r2SCAN predicts that N2OSr4 in P4122 has a formation energy per atom of -1.27 eV atom⁻¹.
r²SCAN+rVV10 predicts that Cu3O5Sn2 in P1 has a cell volume per atom of 11.9 Å^3/atom.
r2SCAN predicts that the (211) surface of BaReO3 in Pm-3m has a surface energy γ of 1.46 J/m².
r2SCAN predicts that Ba2Fe3IrAs4 in Ibam has a maximum local magnetic moment of 2.90 Bohr magnetons, a μ0M of 0.00 T, a magnitude of the spin polarization at the Fermi level of 0.00 % and a magnetic energy difference ΔE = E_other − EFM (lowest-energy other order) of -203 meV per magnetic atom.
r2SCAN predicts that Ag2SiO3(O2) in C2/m has a mass density of 3.98 g/cm3, a decomposition energy ΔEd (compound minus competing phases) of 87 meV/atom and an E_coh of 4.20 eV atom⁻¹.
r²SCAN+U gives MnNa2O8S2 in C2/c a calculated minimum direct band gap of 5.04 eV.
r2SCAN predicts that NiYZn4 in Cmcm has a net spin moment of 0.00 μB/atom.
r2SCAN predicts that Cd3Cr8NiS16 in Cmc21 has a cell volume per atom of 18.7 Å^3/atom.
r²SCAN+U predicts that NiO6Sc3 in Ibca has a calculated energy band gap of 1.23 eV.
r2SCAN gives HV in I-4m2 a calculated energy band gap of 0.00 eV.
r2SCAN gives N5P3 in Pnnm a mass density of 3.58 g/cm3, a decomposition energy ΔEd (compound minus competing phases) of 173 meV/atom and an E_coh of 4.51 eV atom⁻¹. In experiments on N5P3 (phase not stated), the density is 2.77 g/cm³ (crystal or theoretical maximum density).
r2SCAN predicts that the (111) surface of BaCrS2 in P4/nmm has a work function φ of 3.13 eV.
r²SCAN+rVV10 gives P4Pt3 in P1 a cell volume per atom of 15.7 Å^3/atom.
r2SCAN predicts that AlCo4Fe3 in P4/mbm has a net spin moment of 1.87 μB/atom.
r²SCAN+DMFT at 600 K with a fixed double counting, paramagnetic predicts that CoZn in R-3m has a charge gap of the paramagnetic DMFT solution of 0.0 eV, a largest instantaneous local magnetic moment along one axis from DMFT of 1.45 Bohr magnetons and a maximum persistent local magnetic moment along one axis in the paramagnetic state (DMFT) of 0.50 Bohr magnetons.
r²SCAN+rVV10 gives LaBiZnO4 in Pca21 a cell volume per atom of 15.4 Å^3/atom.
PBEsol predicts that a (011) slab of CMnMo in P21/c has a work function φ of 4.42 eV.
r²SCAN+rVV10 predicts that ScAs3Se6 in R3 has a formation energy per atom of -0.52 eV atom⁻¹.
r²SCAN+rVV10 predicts that ScC3N5 in P-1 has a cell volume per atom of 14.5 Å^3/atom.
r2SCAN gives O6Ru2W in Pbcn a cell volume per atom of 10.5 Å^3/atom.
r²SCAN+rVV10 gives InGa3S6 in Pc a cell volume per atom of 22.4 Å^3/atom.
PBEsol gives LiO2Ti in C2/m a net spin moment of 0.00 μB/atom.
r²SCAN+U predicts that Ba4Ni5Ti4O20 in P3m1 has a maximum local magnetic moment of 1.67 Bohr magnetons, a μ0M of 0.00 T and a magnetic energy difference ΔE = E_other − EFM (lowest-energy other order) of -39.8 meV per magnetic atom.
HSE06+D3 predicts that CoGa2Te6V in P-3m1 has a cell volume per atom of 26.2 Å^3/atom.
DFT (HSE06) predicts that Ge2O6Tc in P-31m (start: HSE06) has a HSE06 starting-point band gap for G0W0 of 2.75 eV.
r2SCAN gives a (110) slab of N4Re3 in I-43d a surface energy γ of 0.27 J/m².
r2SCAN gives CMn4Pt2Zn2 in P4/mmm a mass density of 10.10 g/cm3, a decomposition energy ΔEd (compound minus competing phases) of 109 meV/atom, an E_coh of 4.19 eV atom⁻¹ and a DOS at the Fermi level of 0.33 per eV per atom.
r²SCAN+rVV10 predicts that Te5VY2 in C2/m has a mass density of 5.54 g/cm3, a decomposition energy ΔEd (compound minus competing phases) of 185 meV/atom, an E_coh of 4.34 eV atom⁻¹ and a DOS at the Fermi level of 0.40 per eV per atom.
r²SCAN+U+rVV10 predicts that FeLaO5Sn in Pc has a formation energy per atom of -2.50 eV atom⁻¹.
r2SCAN predicts that NiAs-type BaO in P63/mmc has a compression modulus of 75 GPa. When BaO (Fm-3m) is measured, the bulk modulus is 74.06 GPa (298 K, isothermal).
r2SCAN gives CuMoRh2 in I4/mmm a mass density of 11.15 g/cm3, a decomposition energy ΔEd (compound minus competing phases) of 54 meV/atom, an E_coh of 5.24 eV atom⁻¹ and a DOS at the Fermi level of 0.51 per eV per atom.
r2SCAN predicts that TaSiAs in P4/nmm has a cell volume per atom of 16.1 Å^3/atom. Experimentally, it has a volume of 16.03 Å³/atom (diffraction).